At the r2SCAN level, α-elemental bismuth (-1% biaxial strain parallel to (0001)) shows a DOS within ~0.2 eV of E<sub>F</sub> of 0.083 states/eV per atom, a strain energy of 1.518 meV per atom and a mean in-plane stress σ<sub>∥</sub> (positive = tensile) of -0.655 GPa.
At the HSE06 level, a freestanding sheet of ZnGa<sub>2</sub>S<sub>4</sub> (zinc gallium sulfide) shows a calculated energy gap of 2.41 eV.
At the rev-vdW-DF2 level, WS<sub>2</sub> (tungsten(IV) sulfide) (P6<sub>3</sub>/mmc) (keeping the WSe<sub>2</sub> lattice) shows a second-order elastic constant C<sub>33</sub> of 8.99 GPa, a second-order elastic constant C<sub>44</sub> of 8.60 GPa and a ν<sub>H</sub> of 0.140.
At the PBE level, YNi4Ga4Al4 (I4/mmm) shows a largest atomic spin magnetic moment of 0.000 μ_B.
At the PBEsol level, zinc blende gallium mononitride shows a longitudinal sound velocity v<sub>l</sub> (polycrystalline) of 7.354 km s⁻¹, a shear sound speed (polycrystalline) of 4.181 km s⁻¹ and a Debye characteristic temperature from elastic data of 615.4 K. As measured, GaN (P63mc) has a longitudinal speed of sound of 7.799 km/s (single crystal, average of measured single-crystal elastic constants), a transverse speed of sound of 4.44 km/s (from the single-crystal elastic constants) and a Debye temperature of 600 K (298 K).
According to PBEsol, MgLa<sub>6</sub>Si (P4/mmm) has an E<sub>f</sub> of -0.17 eV per atom.
According to r2SCAN+D3(BJ), Zn3In2S6 (P3m1) (+0.75% uniaxial strain along [1-100]) has an average lateral strain of -0.235 %.
According to revPBE, YAlN<sub>2</sub> (P3m1) has a B<sub>0</sub> of 128 GPa.
According to MACE-MPA-0 (machine-learned potential), NbTeF<sub>2</sub> (P4/mmm) (+2.4% biaxial strain parallel to (001)) (remark: without LO-TO splitting) has a highest-frequency Γ mode without LO–TO splitting of 313 cm^-1.
At the PBE level, CaMgHfGe<sub>2</sub> (Cmmm) (+1% biaxial strain parallel to (001)) shows a volume of 21.3 A^3/atom.
At the PBE level, LiCuIBr (R3m) (remark: doubtful) shows an orientationally averaged electronic relative permittivity ε<sub>r</sub>,∞ of 4.248.
At the PBEsol level, Ta<sub>2</sub>Mo<sub>4</sub>CN<sub>5</sub> (P3m1) (-1% biaxial strain parallel to (0001)) shows a calculated energy gap of 0.00 eV.
At the PBEsol level, Mg<sub>2</sub>TiGeO<sub>6</sub> (R3) (under an applied pressure of 15 GPa) shows a volume of 9.3 A^3/atom.
At the GW (G0W0@PBE) level, NaCl-type rubidium bromide (-2% [001] uniaxial strain) shows a calculated energy gap of 6.79 eV. As measured, unstrained RbBr (Fm-3m) has a band gap of 7.7 eV (single crystal).
According to GFN1-xTB (tight binding), In<sub>4</sub>NPAs<sub>2</sub> (Pm) (-2.4% [010] uniaxial strain) has a strain energy of 2.778 meV per atom and a uniaxial normal stress (compression negative) of -1.541 GPa.
At the r2SCAN level, SnC (tin monocarbide) (Pmma) shows a volume of 18.1 A^3/atom.